Simulation summary

When orthorhombic Mn3CoB2 (space group Fmm2) is calculated with optB86b-vdW, the average DOS within approximately ±0.2 eV of the Fermi level is 1.148 states/eV per atom, the spin polarization P close to the Fermi level is 50.78 % and the max. atomic spin moment ms is 1.199 μB.
When Pb4GeSn3 (space group P2) is calculated with r2SCAN, the ΔEf is 0.14 eV atom⁻¹.
When rhombohedral GaIn2BiO6 (space group R3) is calculated with MACE-MPA-0+D3(BJ) (machine-learned potential), the V/N is 12.7 Å3/atom.
In the lab, unstrained TiO2 (P42/mnm) shows a volume of 10.39 Å³/atom (300 K, diffraction). We ran GFN1-xTB (tight binding) on TiO2 (space group P6222) (-4.5% biaxial strain in the (11-20) plane) and found that its V/N is 16.4 Å3/atom.
When orthorhombic Sn8AuSb (space group C222) (under 8 GPa) is calculated with r2SCAN, the a-axis lattice constant is 6.257 angstrom, the lattice parameter b is 11.94 angstrom, the c lattice constant is 6.568 angstrom, the density is 8.586 g/cm^3, the ⟨dNN⟩ is 2.853 angstrom and the shortest Sb nearest-neighbour distance is 3.011 angstrom.
We ran revPBE+D3(BJ) on BeHgS2 (space group R3m) and found that its calculated energy band gap is 0.87 eV.
When an ultrathin sheet of VHfSe2Te2 (uniaxial strain εxx = -2%, x ∥ shortest lattice vector) is calculated with PBE, the in-plane lateral strain is 0.675 %.
We ran r2SCAN on orthorhombic MnCrB4 (space group Pmmm) (remark: not the ground state; doubtful: it includes the strain energy of another functional's geometry) and found that its ΔEf is -0.27 eV atom⁻¹.
When In2Ga2SeTe3 (space group Pmm2) (+3% shear strain between [001] and [100]) is calculated with r2SCAN, the average DOS within approximately ±0.2 eV of the Fermi level is 0.399 states/eV per atom, the strain energy is 1.373 meV per atom and the τ is 0.516 GPa.
We ran HSE06 on trigonal ordered Ga0.5Al0.5N (space group P3m1) and found that its calculated energy band gap is 4.01 eV.
When orthorhombic Hf2BiKO6 (space group Amm2) is calculated with RPBE, the V/N is 14.8 Å3/atom.
When orthorhombic Ni2PtCo3Fe2 (space group Pmmm) (-3% (001) biaxial strain) is calculated with r2SCAN, the average DOS within approximately ±0.2 eV of the Fermi level is 0.677 states/eV per atom, the spin polarization P close to the Fermi level is -58.38 % and the max. atomic spin moment ms is 3.079 μB.
When tetragonal H4ScNF4 (space group I4/mcm) (under 6 GPa) is calculated with GLLB-SC, the calculated lowest direct bandgap is 10.58 eV.
Measurements on unstrained BN (P63/mmc) find a volume of 9.04 Å³/atom (diffraction). When hexagonal boron nitride (+2% uniaxial strain parallel to [11-20]) is calculated with rev-vdW-DF2, the V/N is 9.1 Å3/atom.
We ran r2SCAN on monoclinic ordered Hf0.25Zr0.25Ti0.5O2 (space group Cm) ([010], [100] shear strain component = +1.12%) (remark: doubtful) and found that its reciprocal of the direction-averaged inverse hole effective mass is 5.086 m0.
We ran LDA on orthorhombic ordered GeS0.5Se0.5 (space group Pmn2_1) (-1.2% (010) biaxial strain) (remark: doubtful: the gap is so narrow that the bands may be inverted) and found that its reciprocal of the direction-averaged inverse hole effective mass is 0.232 m0.
When orthorhombic YF3 (yttrium fluoride) (space group Pnma) (+3% (001) biaxial strain) is calculated with PBE, the strain energy is 8.629 meV per atom and the avg. in-plane stress (+ = tension) is 3.229 GPa.
When an ultrathin sheet of H2CdO2 (-2% equibiaxial in-plane strain) is calculated with PBEsol, the strain energy is 4.422 meV per atom and the avg. in-plane σ2D (tension > 0) is -1.450 N/m.
We ran optB88-vdW on CsCl-type ruthenium monosilicide (space group Pm-3m) (+2% (001) biaxial strain) and found that its V/N is 13.3 Å3/atom.
We ran MACE-MPA-0 (machine-learned potential) on calcite-type scandium borate (space group R-3c) (at the lattice parameters of InBO3) (remark: without LO-TO splitting) and found that its ω_max(Γ) is 1129 cm-1.
When orthorhombic ordered Hf1.5Zr0.5N (space group Amm2) is calculated with LDA, the average DOS within approximately ±0.2 eV of the Fermi level is 0.446 states/eV per atom.
We ran r2SCAN on Ru2AsSi (space group Fm-3m) and found that its V/N is 13.4 Å3/atom.
When orthorhombic NiAgNaO2 (space group Cmc2_1) is calculated with PBE+U, the calculated E_CBM − E_VBM over the mesh k-points only (may exceed the true Eg, taken as 0 if below 0.1 eV) is 0.62 eV.
When GaB5P3As3 (space group P3m1) is calculated with PBEsol, the average DOS within approximately ±0.4 eV of the Fermi level is 0.157 states/eV per atom.
We ran LDA on tetragonal Sc2YLaO6 (space group I-42m) (+1% (110) biaxial strain) and found that its calculated energy band gap is 3.07 eV.
When monoclinic MoTi3Si2C6 (space group C2) (+1% (001) biaxial strain) is calculated with r2SCAN, the V/N is 12.2 Å3/atom.
When rhombohedral ordered Mg0.5Cd0.5Se (space group R3m) is calculated with PBE, the compression modulus is 45 GPa.
We ran PBE on cubic Ga2Fe3C (space group P4_132) and found that its ΔEf is 0.04 eV atom⁻¹.
When monoclinic zirconia (+1.5% uniaxial strain parallel to [010]) is calculated with PBE, the average electron effective mass is 1.26 m0.
When rhombohedral Al2GaScO6 (space group R3) is calculated with MACE-MPA-0+D3(BJ) (machine-learned potential), the compression modulus is 208 GPa.
When LiAg7 (space group Fm-3m) (+1.5% shear strain between [001] and [110]) is calculated with PBE, the calculated energy band gap is 0.00 eV.
When CuLaO3 (R-3c) is measured, the volume is 11.54 Å³/atom (diffraction). When rhombohedral CuLaO3 (space group R-3c) is calculated with LDA, the V/N is 11.1 Å3/atom.